formula	symmetry	system	theory	remark	result	expt.
CdMg<sub>2</sub>O<sub>4</sub>Pb	P4mm	-	HSE06	-	calculated energy band gap 1.29 eV	-
Co<sub>2</sub>Fe<sub>3</sub>Ni<sub>7</sub>	Pmm2	-	EAM (force field)	-	lowest zone-center optical phonon frequency (negative if imaginary) 106.5 1/cm	-
ZrTaInC	P-6m2	-	PBEsol	-	E<sub>f</sub> -0.65 eV atom⁻¹	-
PdNi2	C2/c	-1.6% biaxial strain in the (010) plane	PBEsol	-	magnetic moment 0.58 Bohr magnetons per atom	-
CdGa<sub>4</sub>O<sub>8</sub>Zn	F-43m	(110) biaxial strain, ε = -3.6%	PBE	-	calculated energy band gap 2.03 eV	-
CuAl2-type NiTa<sub>2</sub>	-	-	PBEsol	-	ρ 15.30 g/cm3; ⟨d<sub>NN</sub>⟩ 2.543 angstrom; lattice parameter a 6.161 angstrom; unit cell dimension c 4.808 angstrom; average of the 15 shortest interatomic distances from the Ta site 2.966 angstrom	a = 6.197, c = 4.86 Å (diffraction)
GaPb	I-4m2	-	PBE+SOC	-	calculated energy band gap 0.00 eV	-
gamma-CuTi-type AgTi	-	pressure: 6 GPa	PBEsol	doubtful	density of states within about 0.2 eV of the Fermi energy 0.499 states/eV per atom; ⟨v<sub>F</sub>⟩ 3.526 10⁵ m/s	-
IrPtSi2	P21/m	-1.5% biaxial strain in the (001) plane	PBE	-	maximum first-shell bond length around iridium 3.043 angstrom; out-of-plane strain ε<sub>⊥</sub> for the (001) orientation 1.305 %	-
AlGaNSb	Pmm2	-	revTPSS	-	density of states within about 0.2 eV of the Fermi energy 0.298 states/eV per atom; ⟨v<sub>F</sub>⟩ 7.799 10⁵ m/s	-
CdSeTeZn	Pmm2	uniaxially strained by +1% along [010]	Stillinger-Weber (force field)	-	energy difference ΔE with respect to the unstrained lattice 0.542 meV atom⁻¹; stress along the uniaxial loading direction (positive for tension) 0.631 GPa	-
indium(III) oxide (In<sub>2</sub>O<sub>3</sub>)	P-3m1	-	PBE	-	modulus of rigidity (Hill average) 23.26 GPa; E<sub>VRH</sub> 65.13 GPa; elastic modulus C<sub>11</sub> 238.5 GPa; elastic modulus C<sub>12</sub> 147.3 GPa; elastic modulus C<sub>13</sub> 94.22 GPa	In2O3 (phase not stated): Young's modulus 160.03 GPa (film, 298 K, crystallised by plasma bombardment at -800 V bias, on glass, 30 nm indentation depth, nanoindentation)
BiInO<sub>2</sub>Te	I4mm	-	SevenNet-l3i5 (machine-learned potential)	-	volume 19.5 A^3/atom	-
MnFePtCo	Pmmm	+0.5% biaxial strain in the (100) plane	PBEsol	-	lattice parameter a 3.672 angstrom; lattice constant b 3.678 angstrom; unit cell dimension c 7.150 angstrom; ρ 12.55 g/cm3; ⟨d<sub>NN</sub>⟩ 2.562 angstrom; smallest first-neighbour distance of manganese 2.562 angstrom	-
ordered Sn<sub>0.25</sub>Ge<sub>0.625</sub>Si<sub>0.125</sub>	P3m1	+3.6% shear deformation between [0001] and [11-20]	MACE-MPA-0 (machine-learned potential)	-	energy difference ΔE with respect to the unstrained lattice 2.761 meV atom⁻¹; shearing stress (τ) 0.950 GPa	-
Ge<sub>3</sub>Se<sub>3</sub>SnTe	Pm	+5.4% shear deformation between [100] and [010]	HSE06@PBE	-	calculated energy band gap 0.55 eV	-
ordered Ge<sub>0.5</sub>Si<sub>4.5</sub>C	Pm	uniaxial strain ∥ [100]: +2%, transverse dimensions constant	PET-OMAD-S (machine-learned potential)	-	energy difference ΔE with respect to the unstrained lattice 4.010 meV atom⁻¹; stress along the uniaxial loading direction (positive for tension) 3.831 GPa	-
CoCuMo<sub>2</sub>	P3m1	-	r²SCAN	-	⟨v<sub>F</sub>⟩ 4.442 10⁵ m/s; spin polarisation of the electronic states near the Fermi level 2.47 %; maximum local spin moment 1.611 μ_B	-
InN<sub>4</sub>Sc<sub>2</sub>Y	P2/m	uniaxially strained by +1% along [001]	GW (G0W0 from PBE)	-	calculated lowest direct band-gap energy E<sub>dir</sub> 1.486 eV	-
pyrite iridium ditelluride	-	uniaxially strained by +1.5% along [111]	PET-MAD-S 1.6 (machine-learned potential)	-	energy difference ΔE with respect to the unstrained lattice 1.994 meV atom⁻¹; stress along the uniaxial loading direction (positive for tension) 1.864 GPa	-
Mo<sub>3</sub>S<sub>8</sub>Ta	Pmm2	-	r2SCAN+D3(BJ)	-	lattice parameter a 3.213 angstrom; lattice constant b 12.21 angstrom; unit cell dimension c 5.569 angstrom; ρ 5.513 g/cm3; ⟨d<sub>NN</sub>⟩ 2.411 angstrom	-
iron orthoniobate (FeNbO<sub>4</sub>)	Cmmm	antiferromagnetic order between adjacent (001) planes	LAK	-	magnetic moment 0.00 Bohr magnetons per atom	-
CGeSiSn	P3m1	-	r²SCAN	-	density of states within about 0.2 eV of the Fermi energy 0.197 states/eV per atom	-
AuPdTa<sub>2</sub>	Pmmm	-	WC	-	volume 16.4 A^3/atom	-